Simulation summary

- Sc3RhAu2 (P4/mmm): r2SCAN+SOC (remark: doubtful) D(E) averaged from about 0.2 eV below to about 0.2 eV above E_F 0.657 states/eV per atom
- MnCoNiSe3 (P21/m), sheet, 1-layer slab: r2SCAN+rVV10 (remark: doubtful) D(E) averaged from about 0.2 eV below to about 0.2 eV above E_F 0.459 states/eV per atom, spin polarisation near the Fermi level 52.49 %, max. atomic spin moment m_s 3.795 μB
- Sr8Ag (I4/mmm), (001) surface, 8.8 Å film: r2SCAN+D4 (remark: doubtful) D(E) averaged from about 0.2 eV below to about 0.2 eV above E_F 1.089 states/eV per atom
- Co5Se8(001) (F-43m), thickness t = 4.8 Å: r2SCAN-L D(E) averaged from about 0.2 eV below to about 0.2 eV above E_F 0.759 states/eV per atom
- TiVMo2N4 (P-6m2): HSE06 D(E) averaged from about 0.2 eV below to about 0.2 eV above E_F 0.303 states/eV per atom
- LaNiCu2(001) (P-1), thickness t = 12.0 Å: HSE12s D(E) averaged from about 0.2 eV below to about 0.2 eV above E_F 0.537 states/eV per atom
- Hf3AuGa3(100) (C2/m), thickness t = 9.6 Å: SCAN+rVV10 D(E) averaged from about 0.2 eV below to about 0.2 eV above E_F 0.697 states/eV per atom
- NdCoAsO (P4/nmm): PBEsol+SOC D(E) averaged from about 0.2 eV below to about 0.2 eV above E_F 1.825 states/eV per atom, max. atomic spin moment m_s 2.806 μB, maximum absolute site-resolved orbital moment m_orb 2.148 μB [expt.: ordered moment = 1.39 μB (tetragonal ZrCuSiAs type, for Nd, 0.3 K, powder neutron diffraction)]
- gamma-SrRh2As2(101), thickness t = 19.1 Å: HISS D(E) averaged from about 0.2 eV below to about 0.2 eV above E_F 0.284 states/eV per atom
- Ni4Au2Sn7, (001) film, ca. 8 Å thick, in the ordered crystal's own setting, outermost Sn sites occupied by Si: r2SCAN D(E) averaged from about 0.2 eV below to about 0.2 eV above E_F 0.538 states/eV per atom
- CrMnIrSi, (110) film, approx. thickness 8 Å, Nb instead of the outermost Cr: PBEsol (remark: doubtful) D(E) averaged from about 0.2 eV below to about 0.2 eV above E_F 0.765 states/eV per atom, spin polarisation near the Fermi level 7.91 %, max. atomic spin moment m_s 2.801 μB
- Co5Cu(11-20) (P-6m2), thickness t = 7.4 Å: PBEsol D(E) averaged from about 0.2 eV below to about 0.2 eV above E_F 0.959 states/eV per atom, spin polarisation near the Fermi level -62.98 %, max. atomic spin moment m_s 1.910 μB
- CrRh2(001) (I41/amd), thickness t = 5.6 Å: PBEsol D(E) averaged from about 0.2 eV below to about 0.2 eV above E_F 1.567 states/eV per atom, spin polarisation near the Fermi level 17.13 %, max. atomic spin moment m_s 2.621 μB
- MnBiO4 (Cmmm): HSE06 D(E) averaged from about 0.2 eV below to about 0.2 eV above E_F 0.126 states/eV per atom, spin polarisation near the Fermi level 23.17 %, max. atomic spin moment m_s 3.304 μB
- IrSb (P63/mmc): optB86b-vdW D(E) averaged from about 0.2 eV below to about 0.2 eV above E_F 0.485 states/eV per atom, mean carrier speed at the Fermi energy 7.371 10⁵ m/s
- MoMn2B4 (Immm), (100) surface, 6.0 Å film: HISS D(E) averaged from about 0.2 eV below to about 0.2 eV above E_F 0.219 states/eV per atom, spin polarisation near the Fermi level -4.91 %, max. atomic spin moment m_s 3.529 μB
- Ti2Ni2Al(100) (P4/mbm), thickness t = 6.7 Å: HSE12s D(E) averaged from about 0.2 eV below to about 0.2 eV above E_F 0.690 states/eV per atom
- Zr2SSeTe2 (Pm), sheet, N = 3 layers: r2SCAN+rVV10+SOC D(E) averaged from about 0.2 eV below to about 0.2 eV above E_F 0.143 states/eV per atom
- Hf3Au5 (P4/mmm): r2SCAN D(E) averaged from about 0.2 eV below to about 0.2 eV above E_F 0.489 states/eV per atom
- Mg2YCu2Ge2 (R-3m), (11-20) surface, 10.5 Å film: r2SCAN D(E) averaged from about 0.2 eV below to about 0.2 eV above E_F 0.271 states/eV per atom
- Ru3Ir(100) (Pmmn), thickness t = 6.4 Å: PBEsol (remark: doubtful) D(E) averaged from about 0.2 eV below to about 0.2 eV above E_F 1.269 states/eV per atom
- Nb4CrSi3(101) (I4/mcm), thickness t = 8.8 Å: r2SCAN D(E) averaged from about 0.2 eV below to about 0.2 eV above E_F 0.616 states/eV per atom
- Fe2Rh3Cu(10-10) (P-3m1), thickness t = 3.6 Å: HSE06 D(E) averaged from about 0.2 eV below to about 0.2 eV above E_F 0.427 states/eV per atom, spin polarisation near the Fermi level -49.95 %, max. atomic spin moment m_s 3.680 μB
- CaGa2Al (Pnma), (001) surface, 16.7 Å film: r2SCAN D(E) averaged from about 0.2 eV below to about 0.2 eV above E_F 0.249 states/eV per atom